Calculated properties

## WNi<sub>2</sub>Si<sub>3</sub> (Pmc2<sub>1</sub>)
PBE results
net magnetization: 0.00 μ_B/atom

## In<sub>2</sub>AsP (P-4m2)
PBE0 results
calculated band gap: 1.28 eV

## MgZnSe<sub>2</sub> (R-3m), uniaxial [0001] strain of +1%
WC results
remark: doubtful: the gap is so narrow that the bands may be inverted
harmonic mean of the directional hole effective masses: 0.583 m_e

## Cd2ZnTe3 (Imm2)
r2SCAN results
electron effective mass: 0.10 m_e

## Ca2BiNbO6 (I4/m)
MACE-MPA-0 (machine-learned potential) results
atomic volume: 14.6 A^3/atom

## SnCdSeTe (R3m), lattice parameters set to SnGeSeTe values
PBEsol results
electronic density of states near the Fermi level (within about 0.2 eV): 0.150 states/eV per atom

## Ta<sub>2</sub>O<sub>5</sub> (tantala) (Cmmm)
PBE results
atomic volume: 13.8 A^3/atom
observed: Ta2O5 (Pmmm): volume 12.73 Å³/atom (diffraction)

## Ti<sub>2</sub>CN (P4/mmm), uniaxial [100] strain of +1.6%
r2SCAN results
atomic volume: 9.9 A^3/atom

## Mg2SnGeO6 (R3), +1% biaxial strain in the (0001) plane
MACE-MPA-0 (machine-learned potential) results
atomic volume: 11.1 A^3/atom

## CuInF<sub>4</sub> (C2/m)
PBEsol results
remark: doubtful
b-axis lattice constant: 7.323 Å

## NbVN<sub>2</sub> (P3m1)
WC results
electronic density of states near the Fermi level (within about 0.2 eV): 0.387 states/eV per atom

## RbCdSb (P4/nmm)
optB88-vdW results
lowest zone-center optical phonon frequency (negative if imaginary): 39.60 1/cm

## Ag<sub>2</sub>Cu<sub>3</sub>NiSn<sub>2</sub> (R3m), at 1.5 gigapascals
PBE results
atomic volume: 15.9 A^3/atom

## skutterudite LaRu<sub>4</sub>P<sub>12</sub>
PBE results
remark: doubtful
electronic density of states near the Fermi level (within about 0.4 eV): 0.186 states/eV per atom

## Sc<sub>3</sub>AlN<sub>4</sub> (P-43m), uniaxial [110] strain of -1.5%
GW (G0W0 from PBE) results
calculated band gap: 3.48 eV

## Ag<sub>2</sub>Hg (P-6m2)
PET-OMAD-S (machine-learned potential) results
modulus of rigidity (Hill average): 15.17 GPa
Young's modulus E in the Hill approximation: 43.16 GPa
ΔE (vs. P6/mmm phase): -28.13 meV atom⁻¹
Poisson's ratio ν<sub>H</sub> in the Hill approximation: 0.423
v<sub>L</sub> (polycrystal): 3.006 km/s
transverse wave speed c<sub>T</sub> in a polycrystalline solid: 1.098 km/s

## WMoS<sub>3</sub>Se (P3m1)
HSE06 results
calculated lowest direct band-gap energy E<sub>dir</sub>: 1.514 eV

## YBO<sub>3</sub> (yttrium borate) (Pnma), at 3 gigapascals
r2SCAN results
remark: doubtful
calculated band gap: 5.44 eV

## WReS<sub>2</sub>Te<sub>2</sub> (P3m1)
rev-vdW-DF2 results
electronic density of states near the Fermi level (within about 0.2 eV): 0.518 states/eV per atom

## WAl2 (Cmmm)
PBE results
electronic density of states near the Fermi level (within about 0.2 eV): 0.586 states/eV per atom

## Ag<sub>2</sub>CoSi<sub>2</sub>O<sub>6</sub> (Fdd2)
PBE+U results
highest spin magnetic moment among all atomic sites: 2.700 Bohr magnetons

## TaNbO<sub>5</sub> (P2/m)
PBE results
calculated lowest direct band-gap energy E<sub>dir</sub>: 2.440 eV

## L12 TaIr3 (Pm-3m)
PBEsol results
remark: without LO-TO splitting
top zone-centre optical mode: 178 1/cm

## SnGe<sub>3</sub> (Cm), +4.5% shear deformation between [001] and [100]
PBEsol results
calculated band gap: 0.00 eV

## Co<sub>2</sub>YSi<sub>2</sub> (I4/mmm), lattice parameters set to Co<sub>2</sub>HfSi<sub>2</sub> values
PBE results
average nearest-neighbor distance: 2.351 Å
Y-site bond length averaged over the 16 nearest neighbours: 2.969 Å

## Cu2SeTe (P-6m2), -1.6% uniaxial strain along [0001]
PBEsol results
lowest zone-center optical phonon frequency (negative if imaginary): 84.64 1/cm

## MgScGaO<sub>4</sub> (R3m), uniaxial [0001] strain of +1%
PBEsol results
average transverse strain: -0.288 %

## Ti4AlN3 (P63/mmc), -1.5% uniaxial strain along [0001]
PBEsol results
a-axis lattice constant: 2.974 Å
lattice parameter c: 22.92 Å
ρ<sub>calc</sub>: 4.926 g cm⁻³
average nearest-neighbor distance: 2.158 Å
distance from aluminum to the closest atom in its first coordination shell: 2.783 Å
distance from Al to its farthest first-shell neighbor: 2.974 Å
observed: unstrained Ti4AlN3 (P63/mmc): a = 2.988, c = 23.372 Å (Rietveld refinement of neutron and X-ray powder diffraction), density 4.76 g/cm³ (theoretical density from lattice parameters)

## GaAlN<sub>2</sub> (P3m1), +2% equibiaxial strain in (0001)
GW (G0W0 from PBE) results
calculated band gap: 3.96 eV

## Li<sub>2</sub>TaNbO<sub>6</sub> (R3), at 8 gigapascals
PBEsol0 results
calculated lowest direct band-gap energy E<sub>dir</sub>: 5.972 eV

## Mg<sub>2</sub>CdZnSe<sub>4</sub> (Pm)
revPBE results
harmonic mean of the directional hole effective masses: 0.422 m_e

## MnGa<sub>4</sub> (Im-3m), uniaxial [111] strain of +3%
PBE results
net magnetization: 0.00 μ_B/atom